Calculated properties

[BEEF-vdW] Au1 Co2 Hf1 (P4/mmm): min. optical phonon freq. at Γ (imag. as negative) = 104.0 cm^-1
[r2SCAN] Ba1 Cu1 Fe1 O5 Y1 (P4mm), uniaxially strained by +1% along [001] (remark: not the ground state): mean transverse strain ε_trans = -0.160 %
[HSE06] Mo1 N3 Ta1 W1 (R3): density of electronic states g(E) within roughly 0.2 eV on either side of the Fermi level = 0.391 states/eV per atom
[PBEsol] Ti2VAlC2 (P3m1): volume = 11.8 A^3/atom
[HSE12s] Cd4 Mn1 Se1 Te4 (R3m) (remark: not the ground state): calculated VBM–CBM gap = 1.20 eV
[r2SCAN] AlB2P2Sb (P3m1), on the lattice of GaB2P2Sb: average nearest-neighbor distance ⟨d_NN⟩ = 2.123 Å, average nearest-neighbor distance at the 4-coordinate Al site = 2.297 Å
[HSE06] Ag1 Cu1 Si1 (F-43m): density of electronic states g(E) within roughly 0.2 eV on either side of the Fermi level = 0.316 states/eV per atom, Fermi-surface average of v_F = 12.91 10⁵ m/s
[r2SCAN+rVV10] Hf1 S4 Zr1 (P2/m), uniaxially strained by -2% along [010]: volume = 22.6 A^3/atom
[r2SCAN] Au2 Mg1 Sc1 (Fm-3m): ρ = 10.46 g/cm^3, average nearest-neighbor distance ⟨d_NN⟩ = 2.879 Å, a-axis lattice constant = 6.650 Å, average nearest-neighbor distance at the 8-coordinate Au site = 2.879 Å
[r2SCAN+D3(BJ)-ATM] Al1 O3 Si1 (P-31m): calculated VBM–CBM gap = 4.33 eV
[PBEsol] Al3 As3 In2 P2 (Imm2), under an applied pressure of 2 GPa (remark: doubtful): static dielectric constant ε_0 = 12.4
[r2SCAN] Cu1 Ru7 (Fm-3m): electron-phonon coupling constant λ = 1.098, electron mean free path λ (300 K) = 2.252 nm
[HSE06] alpha-anhydrous magnesium sulfate: calculated VBM–CBM gap = 7.87 eV
[MS-PBEl] Al2 Ni1 Si1 (P63/mmc): density of electronic states g(E) within roughly 0.2 eV on either side of the Fermi level = 0.488 states/eV per atom
[PBEsol] zinc tin diphosphide (P-4m2), under an applied pressure of 8 GPa: calculated VBM–CBM gap = 0.71 eV; vs expt.: ZnSnP2 (chalcopyrite, I-42d) at ambient pressure: band gap = 1.6 eV (direct, approximate value)
[SevenNet-l3i5 (machine-learned potential)] distrontium silicate (I4/mmm) (remark: without LO-TO splitting): highest optical phonon frequency at Γ = 579 cm^-1
[GAM] Br1 Cs2 F5 K1 Mo1 (I4mm), +3% biaxial strain parallel to (001): largest on-site spin moment = 2.633 Bohr magnetons, E_strain = 4.567 meV per atom, ⟨σ_∥⟩ (tension positive) = 1.080 GPa
[r2SCAN] Mg2OS (I-42d): formation energy = -2.17 eV/atom
[PET-OMAD-S (machine-learned potential)] Ga1 In2 Zr1 (I4/mmm): volume = 20.1 A^3/atom
[PBEsol] B2 YZn (Pm-3m), at 1 GPa: C44 = 48.59 GPa, Poisson's ratio (Voigt–Reuss–Hill average) = 0.283, aggregate compressional wave velocity V_P = 4.422 km/s, shear sound speed (polycrystalline) = 2.431 km/s, Debye temperature derived from elastic moduli = 290.2 K; vs expt.: YZn (Pm-3m) at ambient pressure: C44 = 47.3 GPa (single crystal, single-crystal measurement), Debye temperature = 306.8 K (single crystal, from elastic constants, single-crystal elastic constants)
[TM] As2 Ba3 H3 Mg3 Sb1 (R3): volume = 22.7 A^3/atom
[HSE06] NbV3CN3 (P3m1) (remark: doubtful: the average over energy may be far from the value at the Fermi level itself, and can even change the other way): density of electronic states g(E) within roughly 0.2 eV on either side of the Fermi level = 0.260 states/eV per atom
[PET-OMat-S (machine-learned potential)] Al3 Au4 Ti1 (P4/mmm) (remark: without LO-TO splitting): highest optical phonon frequency at Γ = 257 cm^-1
[GLLB-SC] Be2 Br6 Cs1 K1 (Cm), +1.5% biaxial strain parallel to (100): calculated smallest direct gap = 8.243 eV